DFT results

| crystal | symmetry | system | method | remark | result | experiment |
|---|---|---|---|---|---|---|
| monoclinic Sc₃Au₂Si₄ (scandium gold silicide) | C2/m | - | MVS | - | density of states within about 0.2 eV of the Fermi energy 0.372 states/eV per atom | - |
| tetragonal CaZrN₂ (calcium zirconium nitride) | P4/nmm | - | r2SCAN meta-GGA | - | density ρ 4.109 g/cc; average nearest-neighbor distance 2.129 Å; lattice parameter along the a axis 3.955 Å; lattice parameter c 8.231 Å; mean distance d_avg of the 5 nearest atoms from the Zr site 2.122 Å | - |
| monoclinic Pb₂WTiO₆ (lead tungsten titanium oxide) | C2/m | - | PET-OMat-S (machine-learned potential) | - | volume 13.2 Å³ per atom | - |
| monoclinic Ca₂RuNbO₆ (calcium ruthenium niobium oxide) | C2/m | - | MS-PBEl | - | net magnetic moment μ 0.10 Bohr magnetons per atom | - |
| Mn6NiAs2 | P-62m | - | vdW-DF2 | doubtful: it includes the strain energy of another functional's geometry | formation energy per atom 0.16 eV atom⁻¹ | - |
| rhombohedral LiIr₂CuO₆ (lithium iridium copper oxide) | R3 | - | mBEEF | - | volume 10.0 Å³ per atom | - |
| trigonal Cs₂NaMnH₆ (cesium sodium manganese hydride) | P-3m1 | parallel spin configuration | PBEsol+SOC | doubtful: the gap is so narrow that the bands may be crossed or inverted | calculated Eg 0.04 eV | - |
| Heusler MnCo₂Ge | - | - | r2SCAN meta-GGA | - | lattice parameter along the a axis 5.686 Å; density ρ 8.866 g/cc; average nearest-neighbor distance 2.462 Å | a = 5.748 Å |
| Ru3Ni3Ge2Si2 | Cm | -1% biaxial strain in the (010) plane | GGA-PBEsol | - | volume 13.4 Å³ per atom | - |
| tetragonal BaNaSeF | P4/nmm | - | GGA-PBEsol | - | bulk modulus B0 40 GPa | - |
| C8H8N2O2 | C2/c | at 3 GPa | HSE06+D3(BJ) | doubtful | harmonic average of the effective mass of holes over crystal directions 2.616 m₀ | - |
| tetragonal Ti₂FeRuCo₂Al₂ | P-4m2 | - | GGA-PBEsol | - | density of states within about 0.2 eV of the Fermi energy 0.125 states/eV per atom; Hill-averaged shear modulus GH 129.5 GPa; E_VRH 322.6 GPa; second-order elastic constant C11 382.4 GPa; second-order elastic constant C12 127.3 GPa; second-order elastic constant C13 123.6 GPa | - |
| tetragonal barium zirconate | I4/mcm | - | r2SCAN0 | - | volume 14.7 Å³ per atom | BaZrO3 (Pm-3m): volume = 14.73 Å³/atom (diffraction) |
| trigonal SnHfMoS₆ (tin hafnium molybdenum sulfide) | P3m1 | at 6 GPa | r2SCAN+SOC | - | density of states within about 0.2 eV of the Fermi energy 0.180 states/eV per atom | - |
| tetragonal Pd₉NiSn₂ intermetallic | P4/mmm | - | PET-OMat-S (machine-learned potential) | - | volume 15.7 Å³ per atom | - |
| Ba2Ag2Bi2Se3S3 | Pm | - | MACE-MPA-0 (machine-learned potential) | - | formation energy per atom -0.89 eV atom⁻¹ | - |
| tetragonal CoPt₃Al₁₂ intermetallic | P4/mmm | -0.75% (001) biaxial strain | HSE06 hybrid DFT | - | calculated Eg 0.00 eV | - |
| CoAgAl2 | Fm-3m | at 5 GPa | DFT-LDA | - | calculated Eg 0.00 eV | - |
| rhombohedral NiZn₂Cu₄ intermetallic | R3m | - | SevenNet-0 (machine-learned potential) | - | Hill-averaged shear modulus GH 32.68 GPa; E_VRH 90.60 GPa; second-order elastic constant C11 183.9 GPa; second-order elastic constant C12 116.0 GPa; second-order elastic constant C13 98.18 GPa; second-order elastic constant C33 200.0 GPa | - |
| tetragonal Zr₄MoCo intermetallic | I422 | - | PET-OMat-S (machine-learned potential) | - | bulk modulus B0 108 GPa | - |
| ZnZrF6 | P-31c | on the lattice of ZnTiF6 | GGA-PBEsol | - | Hill-averaged shear modulus GH 26.54 GPa; E_VRH 67.45 GPa; second-order elastic constant C11 64.39 GPa; second-order elastic constant C12 28.92 GPa; second-order elastic constant C13 43.66 GPa | - |
| alpha-carbon tetrafluoride | - | at 6 GPa | HSE06+BSE | - | binding energy Eb of the lowest-energy direct exciton 3.391 eV; energy of the lowest optically active exciton 10.31 eV; BSE refractive index at 589 nm 1.416 | - |
| Zn2TiO4 | P4322 | +1.5% biaxial strain in the (001) plane, other dimensions held | HSE06 hybrid DFT | - | calculated Eg 4.22 eV | unstrained Zn2TiO4 (cubic inverse spinel, Fd-3m): optical gap = 3.56 eV (direct Tauc plot, phase assigned within multiphase powder, diffuse reflectance Tauc plot) |
| Sc3Ti2N4 | R-3m | - | GGA-PBEsol | - | density of states within about 0.2 eV of the Fermi energy 0.386 states/eV per atom | - |
| orthorhombic Zn₂CdO₃ (zinc cadmium oxide) | Cmc2₁ | - | GW (G₀W₀@r2SCAN) | - | calculated lowest direct bandgap 1.225 eV | - |
| orthorhombic RbMgInTe₂ (rubidium magnesium indium telluride) | Cmme | - | DFT-LDA | - | formation energy per atom -0.61 eV atom⁻¹ | - |
| orthorhombic TaVPt₈ intermetallic | Cmmm | - | optB88-vdW | doubtful: it includes the strain energy of another functional's geometry | formation energy per atom -0.34 eV atom⁻¹ | - |
| tetragonal Ba₂AgLiTe₂F₂ | P-4m2 | - | r2SCAN meta-GGA | - | strong-absorption onset (α = 10 μm⁻¹) 3.256 eV; reflectivity R(λ = 589 nm) 18.83 %; refractive index at 589 nm 2.533; extinction coefficient at 589 nm 0.000; refractive index at 193 nm 1.336; extinction coefficient at 193 nm 1.546 | - |
| rhombohedral La₄AsS₃ | R-3m | - | GGA-PBEsol | - | volume 25.4 Å³ per atom | - |
| hexagonal LuAgPb intermetallic | P6₃mc | - | GGA-PBEsol | - | density of states within about 0.2 eV of the Fermi energy 0.170 states/eV per atom | - |
| tetragonal BaCaNi₂Si₂ (barium calcium nickel silicide) | P4mm | - | OFR2 | - | volume 22.5 Å³ per atom | - |
| Pd3Ni4 | Imm2 | spins ferromagnetic | GGA-PBEsol | - | formation energy per atom 0.05 eV atom⁻¹ | - |